First-principles data

At the PET-OMat-S (machine-learned potential) level, B2 TiCo [Pm-3m, no. 221] shows a Hill shear modulus of 61.78 GPa, an E_Hill of 162.6 GPa, a C11 of 221.6 GPa, a C12 of 109.7 GPa, a C44 of 66.01 GPa and a Voigt-Reuss-Hill Poisson ratio ν_VRH of 0.316. In experiments on it, the shear modulus is 54 GPa, the Young's modulus is 143 GPa, the C11 is 203 GPa (rectangular parallelepiped resonance), the C12 is 129 GPa (rectangular parallelepiped resonance) and the C44 is 68 GPa (rectangular parallelepiped resonance). According to Stillinger-Weber (force field), orthorhombic Hg7SSe6 [Imm2, no. 44] has a volume of 28 Å3/atom. At the r2SCAN+D3(BJ) level, CaMg2Bi2 [P-3m1] (+3% uniaxial strain along [0001], other dimensions held) shows a harmonic mean of the directional hole effective masses of 0.156 mₑ, an energy relative to the unstrained structure of 5.381 meV/atom and a longitudinal stress in uniaxial tension (+) or compression (−) of 1.953 GPa. In the lab, unstrained CaMg2Bi2 (P-3m1) shows a hole mass of 0.46 m_e (single crystal, density-of-states mass from room-temperature Seebeck and Hall data). According to GGA-PBEsol, monoclinic HfTi3O8 [Cm, no. 8] ((001) plane strained biaxially by -3.6%) has an a of 11.98 Å, a b lattice parameter of 3.661 Å, a length of lattice vector c of 6.839 Å, a mass density of 5.185 g/cm^3, an average nearest-neighbor distance of 1.850 Å and a shortest Ti–neighbor distance in the first coordination shell of 1.735 Å. At the PET-MAD-S 1.6 (machine-learned potential) level, rhombohedral Cs3RbLi2In2F12 [R3m, no. 160] (remark: without LO-TO splitting) shows a top zone-centre optical mode of 507 1/cm. According to r²SCAN, monoclinic Sc5AlN6 [C2/m, no. 12] has a harmonic mean of the directional hole effective masses of 0.359 mₑ. At the HSE level, monoclinic TiWO5 [Pm, no. 6] (5 GPa) shows a theoretical lowest direct bandgap of 2.654 eV. According to PET-OMat-S (machine-learned potential), cubic IrCu3 [Fm-3m, no. 225] has an enthalpy of formation of 0.2 eV atom⁻¹. At the LDA level, SiGe5N8 [Pm] (-0.75% biaxial strain in the (010) plane) shows a harmonic mean of the directional hole effective masses of 1.249 mₑ. At the r2SCAN+rVV10 level, a sheet of PbSe shows an EA of 3.0 eV. At the LAK level, CdSnO3 [C2/m] shows an electron band mass of 0.22 mₑ. At the GGA-PBEsol level, La2MnAlO6 [P4/mmm] (remark: doubtful) shows a total magnetic moment per atom of 0.3 μB per atom. According to GGA-PBE, Y2ScNbO7 [Cm] (-1.2% biaxial strain in the (010) plane) has an energy relative to the unstrained structure of 2.455 meV/atom and a mean biaxial stress (tension positive) of -1.956 GPa. At the HSE06@PBE level, zincblende zinc(II) selenide shows a theoretical VBM–CBM gap of 2.1 eV. Measurements on it find a band gap of 2.7 eV (zincblende, 298 K). According to r²SCAN, monoclinic SnSSe [Cc, no. 9] (+0.8% uniaxial deformation along [010]) (remark: doubtful) has a harmonic mean of the directional hole effective masses of 0.625 mₑ. According to LDA, argutite (germanium oxide) (initial structure: rutile) has a volume of 9 Å3/atom. As measured, it has a volume of 9.23 Å³/atom (diffraction). At the PBE+D3 level, rhombohedral Cd5Hg3S7Se [R3m, no. 160] shows an enthalpy of formation of -0.5 eV atom⁻¹. At the RPBE level, hexagonal yttrium orthoaluminate [P63/mmc, no. 194] (remark: doubtful: it includes the strain energy of another functional's geometry) shows a relative energy E_rel (reference: R-3c structure) of 34.05 meV/atom. At the r²SCAN level, zincblende zinc(II) sulfide [F-43m, no. 216] (4 GPa) shows a theoretical lowest direct bandgap of 2.951 eV. Experiment gives ZnS (zincblende, F-43m) at ambient pressure a band gap of 3.7 eV (300 K). According to rev-vdW-DF2, tetragonal V2Al5 [P4/mbm, no. 127] ((001) plane strained biaxially by -0.5%) has a theoretical VBM–CBM gap of 0.0 eV. According to r2SCAN+rVV10, Mo2Se3Te [P3m1] (-0.8% biaxial strain in the (0001) plane) has a harmonic mean of the directional hole effective masses of 1.260 mₑ. According to GGA-PBE, tetragonal BaZnAsF [P4/nmm, no. 129] (lattice fixed to that of BaZnPF) has a theoretical VBM–CBM gap of 0.4 eV. According to LDA, monoclinic Zr3GeO8 [P2/m, no. 10] has a harmonic mean of the directional hole effective masses of 1.964 mₑ. According to LDA, trigonal Ge5Si [P-3m1, no. 164] (-3% equibiaxial strain in (0001), other strain components zero) has a minimum optical phonon frequency ω_min at the Γ point (imaginary modes negative) of 40.76 1/cm. At the PBE+U level, cubic PbCr3Sn4O12 [Im-3, no. 204] shows a total magnetic moment per atom of 0.2 μB per atom. At the SevenNet-0+D3(BJ) (machine-learned potential) level, hexagonal La3AgGeS7 [P63, no. 173] ((0001) plane strained biaxially by +2%) shows a volume of 23 Å3/atom. According to WC, tetragonal tin(IV) sulfide (SnS2) [I-42d, no. 122] ((001) plane strained biaxially by +2.4%) has a theoretical lowest direct bandgap of 1.791 eV. In the lab, unstrained SnS2 (CdI2 type (C6), P-3m1) shows a smallest direct gap of 2.88 eV (direct transition, optical absorption). At the PET-OMat-S (machine-learned potential) level, orthorhombic Ta2NbCN2 [Ima2, no. 46] shows a B_0 of 291 GPa. According to GGA-PBE, a sheet of GeBiInTe4 (+1.2% uniaxial strain along a shortest lattice vector) has an average nearest-neighbor distance of 2.942 Å, a geometric thickness (center to center of the outermost atoms) of 10.99 Å, a shortest Ge–neighbor distance in the first coordination shell of 2.841 Å, a maximum distance from Ge to its first-shell neighbors of 2.862 Å and a resulting in-plane strain in the transverse direction of -0.488 %. At the PET-OMAD-S (machine-learned potential) level, orthorhombic strontium zirconium oxide (SrZrO3) [Cmcm, no. 63] shows a volume of 14 Å3/atom. As measured, SrZrO3 (Pnma) has a volume of 13.79 Å³/atom (diffraction). At the optB88-vdW level, zincblende indium bismuthide ((110) plane strained biaxially by -1.6%) (remark: doubtful) shows a D(E) averaged from about 0.2 eV below to about 0.2 eV above E_F of 0.119 states/eV per atom. According to GGA-PBEsol, orthorhombic Al3P2As [Imm2, no. 44] (remark: doubtful) has an electron band mass of 0.31 mₑ.